Within PBE+D3(BJ), CuP2SbSe6 [C2] is found to have a hole mass (harmonic mean over directions) of 0.576 m_e.
SnGeSiN4 [Pm] (+1% uniaxial deformation along [100], cell otherwise fixed) was studied in HSE06@PBE, where its calculated smallest direct gap equals 2.972 eV.
Zn2CdMgO4 [Pm] (shear strain of +3% between the [100] and [010] directions) was studied in r2SCAN+D3(BJ), where its electron effective mass equals 0.22 electron masses.
Within DFT-PBEsol, HfTi2NbO8 [Cmmm] (remark: doubtful) is found to have a density of states within about 0.4 eV of the Fermi level of 0.348 states/eV per atom and a spin polarisation near the Fermi level of 36.10 %.
CdZnTe2 [R3m] (+2.4% shear strain between [1-100] and [0001]) was studied in HSE06@PBE, where its calculated smallest direct gap equals 1.509 eV.
Within r2SCAN+rVV10, GaS (gallium(II) sulfide) [Fm-3m] is found to have a volume of 17.5 Å³ per atom. Experiment gives GaS (P63/mmc) a volume of 21.57 Å³/atom (diffraction).
Within DFT-PBEsol, NbTaSe5 [Amm2] is found to have a volume of 27.5 Å³ per atom.
Within DFT-HSE06, Al5P2As2Sb [Imm2] is found to have a calculated smallest direct gap of 1.759 eV.
Within GW (G0W0@PBE), zinc-blende CdS [F-43m] (at 8 GPa) is found to have a calculated smallest direct gap of 2.408 eV. Experimentally, CdS (sphalerite, F-43m) at ambient pressure has a band gap of 2.4 eV.
LaSi2TaO8 [I-4m2] was studied in DFT-PBE (remark: doubtful), where its electron effective mass equals 2.31 electron masses.
InAlSc2Y2N6 [P2/m] was studied in DFT-r2SCAN, where its formation energy equals -1.48 eV per atom.
Within PET-OMAD-S (machine-learned potential), ordered CdS0.8Se0.2 [Cm] is found to have a volume of 25.4 Å³ per atom.
Sn2PdAu [P-3m1] was studied in DFT-PBE, where its lowest optical phonon at the zone centre (negative if imaginary) equals 66.73 cm⁻¹.
ordered Sn0.5Ge0.25Si0.25 [R3m] was studied in revPBE, where its volume equals 29.6 Å³ per atom.
MnCuO2 [P-1] was studied in DFT-PBEsol, where its longest distance from Mn to its first shell of neighbours equals 1.926 Å.
PbZnCd [P-6m2] (pressurized to 8 GPa) was studied in DFT (LDA), where its volume equals 19.6 Å³ per atom.
TaWCrC [P-3m1] (-2.4% uniaxial strain along [0001]) was studied in optB88-vdW, where its density of states within about 0.2 eV of the Fermi level equals 0.802 states/eV per atom, its energy relative to the unstrained cell equals 8.302 meV/atom and its uniaxial stress, positive in tension equals -8.019 GPa.
Within DFT-PBEsol, SnSi5 [I-4m2] (uniaxially strained by -3.6% along [100]) is found to have an energy relative to the unstrained cell of 12.55 meV/atom and a uniaxial stress, positive in tension of -4.769 GPa.
Within PET-MAD-S 1.6 (machine-learned potential), HfCaRb2Se4 [C2/m] (+3.6% uniaxial deformation along [100], cell otherwise fixed) is found to have an energy relative to the unstrained cell of 8.437 meV/atom and a uniaxial stress, positive in tension of 2.416 GPa.
Within DFT-PBEsol, Al2Pd [Fm-3m] is found to have a lowest optical phonon at the zone centre (negative if imaginary) of 242.5 cm⁻¹.
Within PET-OMat-S (machine-learned potential), γ-platinum dibismuthide ((0001) biaxial strain, ε = -4.5%) is found to have an energy relative to the unstrained cell of 30.27 meV/atom and a mean in-plane stress, positive in tension of -4.027 GPa.
Within r2SCAN+D3(BJ)-ATM, ordered In0.25Al0.75N [P3m1] (remark: without LO-TO splitting) is found to have a highest zone-center phonon of 840 cm⁻¹.
Within PET-OMat-S (machine-learned potential), PtCoGeSi [Pm] ((001) biaxial strain, ε = +1.5%) is found to have an energy relative to the unstrained cell of 4.944 meV/atom and a mean in-plane stress, positive in tension of 3.649 GPa.
Al6GaAs6Sb [R3m] ((0001) biaxial strain, ε = -1%) was studied in DFT-PBE, where its volume equals 24.1 Å³ per atom.